compound; symmetry; case; functional; result; experiment
ZnAu2SiS4; Pmn21; -; B3LYP; computed min. direct gap 2.938 eV; -
BaHfP2O8; P-3m1; -; r²SCAN+D3(BJ)-ATM; computed min. direct gap 5.217 eV; -
argutite (germanium dioxide); -; [001]–[100] shear strain: +5.4%; DFT-HSE06; "computed min. direct gap 3.798 eV; strain energy Es 13.32 meV/atom; stress in shear 8.489 GPa"; unstrained GeO2 (rutile, P42/mnm): optical gap 5.35 eV (direct-allowed transition)
lutetium gold oxide (Lu3AuO6); P-1; in the Lu3CuO6 lattice; HSE12; computed min. direct gap 4.520 eV; -
ZnMoO4 (zinc molybdate); P2/c; uniaxially strained by +3% along [001]; DFT-HSE06; "computed min. direct gap 3.720 eV; strain energy Es 5.767 meV/atom; σ (uniaxial, tension positive) 5.559 GPa"; ZnMoO4 (P2/c): optical gap 3.17 eV (at an unstated temperature, by optical absorption, on a powder of microcrystals)
Al3PAs2; Pmm2; -; SCAN0; computed min. direct gap 2.930 eV; -
Ag2TeI4; I4/m; +1.6% biaxial strain in the (100) plane; GFN1-xTB (tight binding); computed min. direct gap 2.583 eV; -
perovskite lanthanum scandate; -; uniaxially strained by +1.2% along [010]; DD-RSH-CAM; computed min. direct gap 7.360 eV; unstrained LaScO3 (Pnma): band gap 6.0 eV (onset of optical conductivity)
K2HgSe; Fm-3m; -; evGW0@r²SCAN; computed min. direct gap 2.907 eV; -
double perovskite K2LiScF6; -; -; r²SCANh; computed min. direct gap 8.836 eV; -
barium magnesium telluride (Ba4MgTe5); R-3m; -; DFT (LDA); computed min. direct gap 1.683 eV; -
magnesium zinc indium selenide (MgZn2In2Se6); P1; (100) plane strained biaxially by +1%; DFT-PBEsol; computed min. direct gap 0.903 eV; -
Pb3SnS4; Amm2; -; DFT-HSE06; computed min. direct gap 1.450 eV; -
In8P3As4Sb; Pm; -; PBEsol0; computed min. direct gap 1.043 eV; -
SrO2 (strontium peroxide); Immm; -; DD-r²SCANH; computed min. direct gap 6.124 eV; -
Ga6PAs4Sb; P3m1; -; DFT-HSE06; computed min. direct gap 0.398 eV; -